{"formula": "HfSn3O8", "sg": "C2/m", "case": "+0.8% (001) biaxial strain", "xc": "SevenNet-l3i5 (machine-learned potential)", "volume [Å3/atom]": 12.7}
{"formula": "Co3Ni2Si10", "sg": "Immm", "case": "+2% (001) biaxial strain", "xc": "GFN1-xTB (tight binding)", "volume [Å3/atom]": 14.3}
{"formula": "ZnMnNiO4", "sg": "Imma", "xc": "PET-OMat-S (machine-learned potential)", "volume [Å3/atom]": 10.6}
{"formula": "Pb2ZrSnO6", "sg": "P4mm", "xc": "SevenNet-0 (machine-learned potential)", "volume [Å3/atom]": 14.7}
{"formula": "MgCd5S6", "sg": "P3m1", "xc": "r2SCAN meta-GGA", "volume [Å3/atom]": 24.9}
{"formula": "BiAlO3", "sg": "Pmm2", "xc": "WC", "volume [Å3/atom]": 12.2}
{"formula": "WTi3O8", "sg": "C2/m", "case": "+2.25% (010) biaxial strain", "xc": "DFT (PBE)", "volume [Å3/atom]": 11.3}
{"formula": "ScLuO3", "sg": "R-3c", "xc": "DFT (PBE)", "volume [Å3/atom]": 13.4}
{"formula": "FeCo2", "sg": "C2/m", "case": "+0.75% uniaxial strain along [001]", "xc": "DFT (PBEsol)", "volume [Å3/atom]": 10.7}
{"formula": "Sn2S3Se", "sg": "Imm2", "xc": "r2SCAN meta-GGA", "volume [Å3/atom]": 24.5}
{"formula": "W2Mo2S7Se", "sg": "Pm", "xc": "PBE+D3(BJ)", "volume [Å3/atom]": 17.6}
{"formula": "MgZnO2", "sg": "Pmma", "case": "-1% (100) biaxial strain", "xc": "PBE+D3(BJ)", "volume [Å3/atom]": 11.2}
{"formula": "TiSn3S3Se5", "sg": "Pm", "xc": "PET-OMat-S+D3(BJ) (machine-learned potential)", "volume [Å3/atom]": 23.5}
{"formula": "TaSbSe5", "sg": "P2/m", "xc": "DFT (PBEsol)", "volume [Å3/atom]": 27.3}
{"formula": "β-Si3N4", "sg": "P63/m", "case": "+0.5% uniaxial strain along [0001]", "measured": "unstrained Si3N4 (P63/m): volume 10.42 Å³/atom (diffraction)", "xc": "DFT (PBEsol)", "volume [Å3/atom]": 10.6}
{"formula": "indium(III) phosphide (InP)", "measured": "volume 25.41 Å³/atom (diffraction)", "xc": "GFN1-xTB (tight binding)", "volume [Å3/atom]": 26.7}